First-principles data

[PBEsol+SOC] cubic AuCu (Pm3̄m): electronic DOS in a window of about ±0.2 eV centered on the Fermi energy = 0.295 states/eV per atom, average Fermi velocity = 11.80 10⁵ m/s
[PBEsol] hexagonal KLaPo₂ (P6₃/mmc): stiffness matrix element C13 = 15.66 GPa, stiffness matrix element C33 = 35.94 GPa, stiffness matrix element C44 = 14.34 GPa, ν_H = 0.269, polycrystalline longitudinal elastic wave velocity v_l = 2.593 km s⁻¹, aggregate shear-wave velocity V_S = 1.458 km s⁻¹
[sX-LDA] tetragonal GeSi₃ (P4̄m2): calculated energy gap = 0.6 eV
[HSEsol] tetragonal TiZr₄ (I4/m): calculated energy gap = 0.0 eV
[HSE06] tetragonal BSi₂As (I4̄2d), +1% biaxial strain in the (100) plane: calculated energy gap = 0.6 eV
[PET-OMat-S (machine-learned potential)] In5As4Sb (I-4m2) (remark: without LO-TO splitting): highest optical phonon frequency at Γ = 206 cm-1
[PET-MAD-S 1.6 (machine-learned potential)] Sn6S2SeTe3 (C2/m) (remark: without LO-TO splitting): highest optical phonon frequency at Γ = 139 cm-1
[Stillinger-Weber (force field)] Zn2Cd2SSe2Te (Amm2): G_VRH = 31.84 GPa, Hill Young's modulus E_H = 81.96 GPa, max. Γ phonon freq. (computed cell) = 403.4 cm-1, mixing enthalpy with respect to Amm2 Cd₄SSe₂Te and Amm2 Zn₄SSe₂Te = 17.39 meV/atom, ν_H = 0.287, polycrystalline longitudinal elastic wave velocity v_l = 4.441 km s⁻¹
[GFN1-xTB (tight binding)] monoclinic In₃BP₃As (Cm): lowest q = 0 optical phonon frequency ν_opt (minus sign if imaginary) = -123.3 cm-1
[LDA+SOC] trigonal ZnIr₂Sn₂ (P3̄m1), on the lattice of MgIr2Sn2: electronic DOS in a window of about ±0.2 eV centered on the Fermi energy = 0.508 states/eV per atom
[N12-SX] tetragonal Mg₂PAt (I4̄2d): calculated energy gap = 2.6 eV
[HISS] CaSc2ZrO6 (R3): calculated energy gap = 7.0 eV
[LDA] Ga4P2AsSb (P-42m): lowest q = 0 optical phonon frequency ν_opt (minus sign if imaginary) = 69.48 cm-1
[r2SCAN] monoclinic InAl₄Sb₂P₃ (Cm): average high-frequency dielectric constant = 9.179, zero-frequency electronic refractive index (directional average) = 3.030
[HSE06] tetragonal Ti₄AgAl₃ (I4/mmm): V/N = 16 Å³ per atom
[HSE06] orthorhombic YRhPtPd (Pmmm): calculated energy gap = 0.0 eV
[r2SCAN] orthorhombic SrAuZn₂Ga (Imm2): electronic DOS in a window of about ±0.2 eV centered on the Fermi energy = 0.454 states/eV per atom, direction-averaged ω_p = 5.567 eV, product of resistivity and electron mean free path, averaged over directions = 12.74 10⁻¹⁶ Ω m²
[r2SCAN] zinc-blende SiGe: direction-averaged lattice contribution to the thermal conductivity at room temperature = 135.6 W/m-K, average κ_L at room temperature (isotopically pure) = 205.6 W/m-K
[PBEsol] MgHg2S3 (Cmc21) (remark: doubtful): static dielectric constant κ = 14
[PET-OMat-S (machine-learned potential)] tetragonal La₂PtGa (P4/mmm): formation enthalpy = -0.8 eV atom⁻¹
[LDA] orthorhombic AlGa₃N₄ (Pmm2): calculated energy gap = 2.4 eV; vs observed: AlGa3N4 (alloy, P63mc): band gap 3.95 eV (film, 106 nm, 300 K, spectroscopic ellipsometry)
[HSE06+D3(BJ)] rhombohedral MgVI₄ (R3̄m): largest local spin magnetic moment μ_spin = 2.819 Bohr magnetons
[r2SCAN] orthorhombic In₂AlBAs₄ (Amm2), at 3 GPa (remark: without LO-TO splitting): highest optical phonon frequency at Γ = 546 cm-1
[r2SCAN] cubic MgGaPd₂ (Fm3̄m): V/N = 15 Å³ per atom